First-principles data

Calculations on TiMnV4Mo2 in Pmmn with r²SCAN yield a cell volume per atom of 13.9 Å³/atom.
With HSE06, we obtain for thortveitite-type O$_7$Si$_2$Y$_2$ a cell volume per atom of 13.0 Å³/atom. Experimentally, it has a volume of 12.91 Å³/atom (100 K, diffraction).